Calculated properties

compound & symmetry & lab value & method & remark & result \\
\hline
C9H10N3O9Sm & P-1 & - & r2SCAN+rVV10 & - & mean Bader basin volume (Sm) 14.7 Å³; mean Bader basin volume (C) 8.9 Å³; mean Bader basin volume (O) 16.7 Å³; mean Bader basin volume (N) 13.5 Å³; mean Bader basin volume (H) 3.3 Å³ \\
Zr2I5Cl & Amm2 & - & r2SCAN+rVV10 shifted to the HSE06 gap & - & refractive index at long wavelengths 2.75; electronic permittivity 7.59; birefringence at long wavelengths 1.421; birefringence at 589 nm 1.331; onset of direct absorption at 1 per μm 1.02 eV; calculated onset above band gap 0.30 eV \\
Li2(SH)(SeH) & Pmc2_1 & - & r²SCAN & - & energy above hull 2 meV/atom; cohesive energy 3.02 eV/atom; density 2.06 g/cm³ \\
C6H9N3S3 & P63/m & - & r2SCAN+rVV10 shifted to the HSE06 gap & - & refractive index at 589 nm (across c) 2.08; refractive index at 589 nm (along c) 1.63 \\
lithium iron tungsten oxide (LiFeW2O8) & C2/c & volume = 10.83 Å³/atom (293 K, diffraction) & r2SCAN+U & - & volume 10.9 Å³ per atom \\
TlH2PO3Se & Cm & - & r²SCAN & - & mean electron mass 0.57 electron masses \\
Ba-Mg-Zn-In compound Ba2Mg6ZnIn & R-3m & - & r²SCAN & metallic, and in good metals electrons carry most of the heat & bulk over shear modulus 1.49; longitudinal sound speed 4.15 km/s; transverse sound speed 2.47 km/s; mean sound speed 2.73 km/s; Debye temperature 262 K; minimum lattice thermal conductivity 0.52 W/(m K) \\
Sr3PtGa2 & Pnma & - & r²SCAN & - & calculated band gap with spin-orbit coupling 0.00 eV \\
cesium lithium scandium chloride (Cs3LiSc2Cl9) & P-3m1 & - & r2SCAN+rVV10 & - & nearest neighbours (Sc–Cl) 2.49 Å; nearest neighbours (Li–Cl) 2.59 Å; nearest neighbours (Cs–Cl) 3.58 Å \\
Rb3Br2Cl & Immm & - & r2SCAN+rVV10 shifted to the HSE06 gap & - & refractive index at long wavelengths 1.58; electronic permittivity 2.51; refractive index at 589 nm 1.60; birefringence at long wavelengths 0.001; birefringence at 589 nm 0.001; Abbe number 41 \\
CaCu5-type LaNi5 & P6/mmm & Debye temperature = 351 K (Haucke compound, polycrystal, calorimetric, low-temperature calorimetry) & r²SCAN & metallic, and in good metals electrons carry most of the heat & bulk over shear modulus 2.36; longitudinal sound speed 5.18 km/s; transverse sound speed 2.70 km/s; mean sound speed 3.02 km/s; Debye temperature 373 K; minimum lattice thermal conductivity 1.0 W/(m K) \\
potassium scandium plutonium sulfide (K2Sc2PuS6) & C2/m & - & r2SCAN+rVV10 & - & mean Bader charge (K) 0.82 e; mean Bader charge (Sc) 1.88 e; mean Bader charge (Pu) 1.97 e; mean Bader charge (S) -1.23 e \\